DFT results

When Hf5Si3N [P63/mcm] is calculated with PBE, the electronic DOS in a window of about ±0.4 eV centered on the Fermi energy is 0.380 states/eV per atom.

When the wurtzite CuI (10-10) surface [P63mc] (7.3 Å slab) is calculated with SevenNet-0 (machine-learned potential), the surface energy per unit area is 0.10 J m-2.

When the YNiAl (10-10) surface [P-62m] (12.1 Å slab) is calculated with PBE, the work function φ is 3.04 eV.

In experiments on BaAg2SnSe4 (I222), the band gap is 1.42 eV (298 K, diffuse reflectance). We ran HSE06@PBE on BaAg2SnSe4 [I222] and found that its calculated energy band gap is 0.92 eV.

We ran r2SCAN on the ordered Zr0.5Ti0.5Si2 (001) surface [P2/c] (4.3 Å slab) and found that its electronic DOS in a window of about ±0.2 eV centered on the Fermi energy is 0.459 states/eV per atom.

When Si substituting for Al in Hf2CuAl3 [R-3m] (1 in 12) is calculated with PET-MAD-S 1.6 (machine-learned potential), the energy of substitution is -0.03 eV.

When Va_Ge[0] (site 6 of 7) in ordered Ge0.875Sn0.125 [Pmn21] (32-atom simulation cell) is calculated with r2SCAN, the average displacement of first-nearest-neighbor atoms away from the defect site is -0.194 Å and the maximum atomic displacement in the host lattice is 0.463 Å.

When Ga_B[0] in GaBP2 [R3m] (28-atom simulation cell) is calculated with PBEsol, the average displacement of first-nearest-neighbor atoms away from the defect site is 0.263 Å and the maximum atomic displacement in the host lattice is 0.284 Å.

When Va_P[0] in Ga2Al2N3P [P3m1] (32-atom cell, chemical potentials of the pure elements) is calculated with MACE-MPA-0 (machine-learned potential), the energy of formation is 0.19 eV.

When TiRhCoAl [P4mm] is calculated with PET-OMat-S (machine-learned potential), the B0 is 172 GPa.

When a neutral S vacancy in TiSeS [P-3m1] (24-atom cell, from the pure elements) is calculated with PBE+D3(BJ), the energy of formation is 3.11 eV.

In experiments on bulk V2O5 (Pmmn), the band gap is 2.34 eV. We ran r2SCAN on the V2O5 (010) surface [Pmmn] (5.8 Å slab) and found that its calculated energy band gap is 1.31 eV.

We ran LDA on WPdGe [P-62m] and found that its cell volume per atom is 14.6 A^3/atom.

We ran PBEsol on ordered Al0.25In0.75 [Pm-3m] (remark: doubtful) and found that its electronic DOS in a window of about ±0.4 eV centered on the Fermi energy is 0.482 states/eV per atom.

We ran LDA on Ge_Al (site 1 of 3) in ordered In0.5Al1.5O3 [R3] (substitution level 1/12) and found that its energy of substitution is 5.94 eV.

We ran PBE on Cs2LiGaCl6 [R-3m] and found that its hole effective mass (harmonic mean over directions) is 1.899 m_e.

We ran SevenNet-0 (machine-learned potential) on the ordered ZnS0.5Se0.5 (10-10) surface [P63mc] (3.4 Å slab) and found that its surface energy per unit area is 0.25 J m-2.

When a slab cut parallel to the (100) plane of TiGa3 (approximately 8 Å thick, with Al on the outermost Ga sites) is calculated with LDA, the electronic DOS in a window of about ±0.2 eV centered on the Fermi energy is 0.750 states/eV per atom.

When the (010) surface of Ge2Sb2Te5 [Cm] (9.2 Å film) is calculated with PET-OMat-S (machine-learned potential), the surface energy per unit area is 0.14 J m-2.

When the (11-20) surface of MgZn4S4Se [R3m] (3.9 Å film) is calculated with PET-MAD-S 1.6+D3(BJ) (machine-learned potential), the surface energy per unit area is 0.54 J m-2.

When P_C in Ti2CN [P4/mmm] (substitution level 1/8) is calculated with MACE-MPA-0 (machine-learned potential), the energy of substitution is 1.46 eV.

In experiments on Si0.5Ge0.5 (alloy, amorphous), the optical gap is 1.43 eV (film, hydrogenated a-Si,Ge:H, about 50 at.% Ge, magnetron sputtered, Tauc plot). When the zincblende Si0.5Ge0.5 (110) surface (11.8 Å film with H-terminated surfaces) is calculated with PBEsol, the calculated energy band gap is 0.88 eV.

We ran PBE+U on the wolframite NiWO4 (001) surface (7.4 Å slab) and found that its largest single-site spin moment (m_max) is 1.788 Bohr magnetons.

We ran r2SCAN on the (110) surface of CdO [Fm-3m] (11.8 Å film) (remark: doubtful) and found that its electronic DOS in a window of about ±0.2 eV centered on the Fermi energy is 0.074 states/eV per atom.